{"compound": "monoclinic Hf2TiCrN4", "space_group": "P2/m", "method": "r2SCAN meta-GGA", "mean density of states in a window of roughly ±0.4 eV centred on E_F [states/eV per atom]": 0.373, "maximum local spin moment [μB]": 2.120}
{"compound": "trigonal CoAgCu", "space_group": "P3m1", "method": "r2SCAN meta-GGA", "mean density of states in a window of roughly ±0.4 eV centred on E_F [states/eV per atom]": 0.530, "maximum local spin moment [μB]": 1.980}
{"compound": "trigonal ordered SnSSe0.5Te0.5", "space_group": "P3m1", "system": "-1% strain applied along the [0001] axis", "method": "r2SCAN+D3(BJ)", "mean density of states in a window of roughly ±0.4 eV centred on E_F [states/eV per atom]": 0.217}
{"compound": "trigonal ordered W0.5Mo0.5Al5", "space_group": "P312", "system": "shear strain of +6.75% between the [11-20] and [1-100] directions", "method": "r2SCAN meta-GGA", "mean density of states in a window of roughly ±0.4 eV centred on E_F [states/eV per atom]": 0.193}
{"compound": "rhombohedral CsGa7", "space_group": "R-3m", "method": "r2SCAN+D3(BJ)", "mean density of states in a window of roughly ±0.4 eV centred on E_F [states/eV per atom]": 0.177}
{"compound": "tetragonal Ti3VO8", "space_group": "P-4m2", "system": "+0.8% strain applied along the [001] axis", "method": "DFT (PBE)", "remark": "doubtful", "mean density of states in a window of roughly ±0.4 eV centred on E_F [states/eV per atom]": 0.243, "spin polarization P close to the Fermi level [%]": 88.44}
{"compound": "EuYRu4Al6", "space_group": "P6/mmm", "system": "+0.75% shear strain between [1-100] and [0001]", "method": "DFT (PBEsol)", "mean density of states in a window of roughly ±0.4 eV centred on E_F [states/eV per atom]": 1.075, "spin polarization P close to the Fermi level [%]": 25.60, "maximum local spin moment [μB]": 6.423, "strain-induced change in total energy [meV per atom]": 0.211, "shear stress σ_s [GPa]": 0.533}
{"compound": "orthorhombic GaAl11", "space_group": "Amm2", "system": "shear strain of +2.25% between the [010] and [001] directions", "method": "DFT (PBEsol)", "mean density of states in a window of roughly ±0.4 eV centred on E_F [states/eV per atom]": 0.386, "strain-induced change in total energy [meV per atom]": 0.513, "shear stress σ_s [GPa]": 0.581}
{"compound": "monoclinic RuCo2NiSi8", "space_group": "C2/m", "method": "LDA (VWN)", "mean density of states in a window of roughly ±0.4 eV centred on E_F [states/eV per atom]": 0.378}
{"compound": "orthorhombic LiMg14Zr", "space_group": "Amm2", "method": "r2SCAN meta-GGA", "mean density of states in a window of roughly ±0.4 eV centred on E_F [states/eV per atom]": 0.465}
{"compound": "trigonal GePtS2Se2", "space_group": "P3m1", "system": "-3% (0001) biaxial strain", "method": "PBE+D3(BJ)", "remark": "doubtful: the average over energy may be far from the value at the Fermi level itself, and can even change the other way", "mean density of states in a window of roughly ±0.4 eV centred on E_F [states/eV per atom]": 0.178}
{"compound": "nichromite (nickel(II) chromite)", "system": "-0.75% strain applied along the [001] axis", "measured": "unstrained NiCr2O4 (Fddd): ordered moment 1.83 μB (for Ni, 2 K, neutron powder diffraction)", "method": "BLYP", "mean density of states in a window of roughly ±0.4 eV centred on E_F [states/eV per atom]": 0.485, "spin polarization P close to the Fermi level [%]": 98.31, "maximum local spin moment [μB]": 2.629}
{"compound": "trigonal GeSi7C7Sn", "space_group": "P3m1", "system": "+1% uniaxial deformation along [0001], cell otherwise fixed", "method": "DFT-LDA", "mean density of states in a window of roughly ±0.4 eV centred on E_F [states/eV per atom]": 0.147, "strain-induced change in total energy [meV per atom]": 1.580, "uniaxial normal stress (compression negative) [GPa]": 4.356}
{"compound": "trigonal Sb4NCl", "space_group": "P3m1", "method": "rev-vdW-DF2", "mean density of states in a window of roughly ±0.4 eV centred on E_F [states/eV per atom]": 0.355}
{"compound": "tetragonal Co2Ni3Si10", "space_group": "I4/mmm", "method": "r2SCAN meta-GGA", "mean density of states in a window of roughly ±0.4 eV centred on E_F [states/eV per atom]": 0.157}
{"compound": "HfZrTaO6", "space_group": "P-3m1", "system": "P-3m1 order with 33% unlike pairs", "method": "DFT (PBE)", "remark": "doubtful", "mean density of states in a window of roughly ±0.4 eV centred on E_F [states/eV per atom]": 0.462}
{"compound": "rhombohedral Ru2CoPdSi8", "space_group": "R-3m", "method": "r2SCAN meta-GGA", "mean density of states in a window of roughly ±0.4 eV centred on E_F [states/eV per atom]": 0.381}
{"compound": "MnCoNi2", "space_group": "Pmmm", "system": "+1% uniaxial strain along [001], other dimensions held", "method": "DFT (PBEsol)", "mean density of states in a window of roughly ±0.4 eV centred on E_F [states/eV per atom]": 1.270, "maximum local spin moment [μB]": 2.776, "strain-induced change in total energy [meV per atom]": 1.160, "uniaxial normal stress (compression negative) [GPa]": 3.554}
{"compound": "trigonal ordered TaW1.5Mo0.5N3", "space_group": "P3m1", "method": "DFT (PBE)", "mean density of states in a window of roughly ±0.4 eV centred on E_F [states/eV per atom]": 0.637}
{"compound": "monoclinic WReS4", "space_group": "P21/m", "system": "at 2 GPa", "method": "rev-vdW-DF2", "mean density of states in a window of roughly ±0.4 eV centred on E_F [states/eV per atom]": 0.332}
{"compound": "1T-PtSSe", "system": "ordering with P3m1 symmetry, 50% of pairs unlike", "method": "rev-vdW-DF2", "mean density of states in a window of roughly ±0.4 eV centred on E_F [states/eV per atom]": 0.182}
{"compound": "monoclinic CoNi7SiGe7", "space_group": "Cm", "system": "+1.5% (100) biaxial strain", "method": "r2SCAN+rVV10", "remark": "doubtful: the average over energy may be far from the value at the Fermi level itself, and can even change the other way", "mean density of states in a window of roughly ±0.4 eV centred on E_F [states/eV per atom]": 0.313}
{"compound": "TaMo3S5Te3", "space_group": "Pm", "system": "+2.4% uniaxial strain along [100]", "method": "PBE+D3(BJ)", "mean density of states in a window of roughly ±0.4 eV centred on E_F [states/eV per atom]": 0.294, "strain-induced change in total energy [meV per atom]": 4.812, "uniaxial normal stress (compression negative) [GPa]": 3.384}
{"compound": "orthorhombic WRu3O8", "space_group": "Pmmm", "method": "r2SCAN meta-GGA", "mean density of states in a window of roughly ±0.4 eV centred on E_F [states/eV per atom]": 0.667}
{"compound": "orthorhombic WTi2VO8", "space_group": "Pmmm", "system": "-1.5% strain applied along the [100] axis", "method": "DFT (PBE)", "mean density of states in a window of roughly ±0.4 eV centred on E_F [states/eV per atom]": 0.476, "spin polarization P close to the Fermi level [%]": 50.76, "maximum local spin moment [μB]": 1.242, "strain-induced change in total energy [meV per atom]": 2.290, "uniaxial normal stress (compression negative) [GPa]": -4.275}
{"compound": "orthorhombic ZrTaW2Si8", "space_group": "C222", "method": "PBE+SOC", "mean density of states in a window of roughly ±0.4 eV centred on E_F [states/eV per atom]": 0.338}
{"compound": "HfNb2Mo3N6", "space_group": "P3m1", "method": "LDA (VWN)", "mean density of states in a window of roughly ±0.4 eV centred on E_F [states/eV per atom]": 0.467}
{"compound": "orthorhombic Ti3MoAl8", "space_group": "Imm2", "system": "-3% uniaxial deformation along [100], cell otherwise fixed", "method": "DFT (PBEsol)", "mean density of states in a window of roughly ±0.4 eV centred on E_F [states/eV per atom]": 0.538, "strain-induced change in total energy [meV per atom]": 8.479, "uniaxial normal stress (compression negative) [GPa]": -6.001}
{"compound": "rhombohedral MgMn4O8", "space_group": "R-3m", "system": "alternating spin-up and spin-down (11-20) planes", "method": "DFT (PBEsol)", "remark": "doubtful", "mean density of states in a window of roughly ±0.4 eV centred on E_F [states/eV per atom]": 0.397, "spin polarization P close to the Fermi level [%]": 37.59}
{"compound": "orthorhombic Sn2CuO3", "space_group": "Cmm2", "method": "PBE+D3(BJ)", "mean density of states in a window of roughly ±0.4 eV centred on E_F [states/eV per atom]": 0.271}
{"compound": "monoclinic Ru4PdNi3Si4", "space_group": "Pm", "system": "+1% strain applied along the [010] axis", "method": "LAK", "mean density of states in a window of roughly ±0.4 eV centred on E_F [states/eV per atom]": 0.647}
{"compound": "WTiO4", "space_group": "P21/c", "system": "+2% uniaxial strain along [100]", "method": "DFT (PBE)", "mean density of states in a window of roughly ±0.4 eV centred on E_F [states/eV per atom]": 0.555, "strain-induced change in total energy [meV per atom]": 2.236, "uniaxial normal stress (compression negative) [GPa]": 3.660}